- NaPrFeAlO6 [P21/m], (111) surface: r2SCAN meta-GGA (remark: may be polar) E_surf 1.27 J m⁻²
- magnesium cobaltite (MgCo2O4) [Pnma]: r2SCAN meta-GGA lattice contribution to the thermal conductivity at 300 K, maximized over direction (Boltzmann equation, r2SCAN functional) 26.19 W/(m K), r2SCAN-calculated κ_ph/CLTE at T = 300 K 2.00 MW/m
- Fe3GePo2 [P63/mmc]: r2SCAN meta-GGA modulus of rigidity (G) 16 GPa, elastic modulus 43 GPa
- Al3CsGeSb2 [P42/mmc]: HSE06 hybrid DFT calculated E_g 0.35 eV
- 2H-molybdenum(IV) telluride [P63/mmc]: rev-vdW-DF2 mean atomic volume 25.4 Å3/atom; vs lab value: volume = 24.96 Å³/atom (diffraction)
- CuLiGe2Te3 [Cm]: HSEsol E_form -0.27 eV/atom
- BiMg2KSe [P21/c]: r²SCAN+rVV10 calculated E_g 1.13 eV
- cadmium(II) telluride (CdTe) [Pa-3]: r²SCAN+rVV10 volumetric mass density 6.34 g/cc, energy above the lowest-energy combination of other phases 58 meV per atom, cohesive energy E_c 2.36 eV/atom; vs lab value: CdTe (F-43m): cohesive energy = 2.06 eV per atom (heats of formation); CdTe (cubic, F-43m): density = 5.86 g/cm³
- GaVO4 [C2/m]: r²SCAN+U low-frequency dielectric constant 36.0
- KMo2O4 [P1], temperature: 900, bands: hse06, carriers: electrons, doping: 19: AMSET without the carriers' screening of phonons (r²SCAN's bands fitted to HSE06's, with spin-orbit coupling) Seebeck coefficient calculated with AMSET at 900 K and an electron concentration of 10¹⁹ cm⁻³ -455 uV/K, AMSET power factor at 900 K and optimal electron doping 9.6 μW/(cm K²), peak n-type thermoelectric power factor S²σ at 900 K along the most favorable axis, from AMSET 28.7 μW/(cm K²), thermoelectric power factor (PF) anisotropy ratio, best/worst axis, with electron doping optimised for the best axis (AMSET, T = 900 K) 1000, peak n-type ZT at 900 K with an assumed lattice thermal conductivity 0.71
- post-perovskite calcium iridate: r2SCAN meta-GGA modulus of rigidity (G) 83 GPa, elastic modulus 215 GPa
- MgTe2 [Pnnm]: r²SCAN+rVV10 mean atomic volume 30.0 Å3/atom; vs lab value: MgTe2 (Pa-3): volume = 28.89 Å³/atom (diffraction)
- Ru2Ni2La2PbSrO12 [P1]: r2SCAN meta-GGA volumetric mass density 7.41 g/cc, energy above the lowest-energy combination of other phases -2 meV per atom, cohesive energy E_c 5.52 eV/atom
- Cu2SCl [I-42d]: r²SCAN, for the best-conducting or the mean polarisation lowest plasmon energy (best-conducting or mean polarization) 1.93 eV
- In2Lu2Te3Se [R-3m]: r2SCAN meta-GGA mean atomic volume 32.0 Å3/atom
- Ta7Cu6LuO22(1 0 -2) surface [C2]: r²SCAN+U E_surf 1.06 J m⁻²
- rhombohedral bismuth(III) iodide [R-3], temperature: 300: r²SCAN+rVV10 maximum over directions of the lattice thermal conductivity (LTC) at 300 K using r²SCAN with a dispersion correction 0.60 W/(m K), average LTC at 300 K excluding isotope scattering, from r2SCAN Boltzmann transport calculations 0.51 W/(m K), four-phonon scattering fraction for heat-carrying modes at 300 K from the Boltzmann transport equation with r2SCAN 14.0 %, phonon MFP at 50% of cumulative κ_L at 300 K from the Boltzmann transport equation with r2SCAN 11.4 nm, aa component of the lattice thermal conductivity tensor at 300 K (BTE with r2SCAN force constants) 0.61 W/(m K), lattice contribution to the thermal conductivity along b at 300 K (Boltzmann transport, r2SCAN meta-GGA) 0.61 W/(m K)
- In3S4 [R-3m], (0001) surface: r2SCAN meta-GGA WF 5.28 eV
- Al12Zn12MgLi4 [I-43m]: r2SCAN meta-GGA net magnetic moment μ 0.00 μB per atom
- In5CuK4Se10 [P-1]: a symmetry test for polarity (on r²SCAN+rVV10's structure) intrinsic coercive field 0 MV/cm
- AlBeAsTe [R3m], temperature: 450: r2SCAN meta-GGA lattice contribution to the thermal conductivity at 450 K, maximized over direction (Boltzmann equation, r2SCAN functional) 37.14 W/(m K), average LTC at 450 K excluding isotope scattering, from r2SCAN Boltzmann transport calculations 37.55 W/(m K), four-phonon scattering fraction for heat-carrying modes at 450 K from the Boltzmann transport equation with r2SCAN 15.8 %, phonon MFP at 50% of cumulative κ_L at 450 K from the Boltzmann transport equation with r2SCAN 108.7 nm, aa component of the lattice thermal conductivity tensor at 450 K (BTE with r2SCAN force constants) 37.14 W/(m K), lattice contribution to the thermal conductivity along b at 450 K (Boltzmann transport, r2SCAN meta-GGA) 37.14 W/(m K)
- ZnSrOTe [R3m], carriers: holes: PBEsol, with HSE06's band energies ρ_acoustic/ρ_total for holes, to the nearest 5% 0.00 %, valence-band DOS mass m*_DOS based on HSE06 band energies 0.60 m0
- HgGa2Te4 [P212121]: r²SCAN+rVV10 mean atomic volume 31.9 Å3/atom
- In3Mg3Pb3Na2KSe12 [P2/m]: r2SCAN meta-GGA mean atomic volume 25.0 Å3/atom